DFT results

(001) scheelite-type silver perrhenate surface, 11.3 Å film / HSE06@PBE / computed smallest direct gap: 3.924 eV
rhombohedral MgGeSi2O6 (R3) / LDA / computed smallest direct gap: 3.342 eV
(110) aluminum antimonide surface, 6.6 Å film / PW91 (remark: doubtful: the gap is so narrow that the bands may be crossed or inverted) / computed smallest direct gap: 0.462 eV; vs experiment: AlSb (F-43m): smallest direct gap = 2.22 eV (single crystal, 300 K, p-type, electroreflectance)
W2S3Te (Pmn21), sheet, 2 layers / PBE+D3(BJ) / computed smallest direct gap: 0.769 eV
aluminum nitride / HSE06+D3(BJ) / computed smallest direct gap: 5.487 eV; vs experiment: band gap = 6.28 eV
(11-20) 2H delafossite copper aluminum oxide surface, 7.1 Å film / HSE06 / computed smallest direct gap: 2.961 eV
(001) monoclinic Ge2Si3 surface (C2/m), 5.4 Å film, hydrogen-capped / HSE06@PBE / computed smallest direct gap: 2.963 eV
Sn2Ge2SSe3 (Pm), sheet, 2 layers / HSE06@PBE / computed smallest direct gap: 1.373 eV
wurtzite boron phosphide (P6_3mc) / HSE06@PBE / computed smallest direct gap: 3.592 eV; vs experiment: BP (F-43m): smallest direct gap = 4.25 eV (film, photo- and electroreflectance)
tetragonal AlGa2As2Sb (I-4m2) / PBE+D3(BJ) (remark: doubtful: the gap is so narrow that the bands may be crossed or inverted) / computed smallest direct gap: 0.131 eV
trigonal TiSi3C4 (P3m1) / HSE06 / computed smallest direct gap: 1.796 eV
(010) monoclinic AlGa5P6 surface (Cm), 17.3 Å film / HSE06@PBE / computed smallest direct gap: 2.307 eV
WMoSe4 (Pmma), sheet, 1 layer / HSEsol (remark: doubtful: the step to a band edge, which was taken from another method's bands, may not hold here) / computed smallest direct gap: 2.099 eV; vs experiment: bulk WMoSe4 (alloy, P63/mmc): smallest direct gap = 1.6 eV (80 K, reflectance)
monoclinic AlGaInN3 (Cm) / HSE06@PBE / computed smallest direct gap: 2.428 eV
HfZrS4 (C2/m), sheet, 2 layers / HSE06 / computed smallest direct gap: 1.848 eV
(110) rock salt sodium hydride surface, 3.4 Å film / revPBE+D3 / computed smallest direct gap: 3.369 eV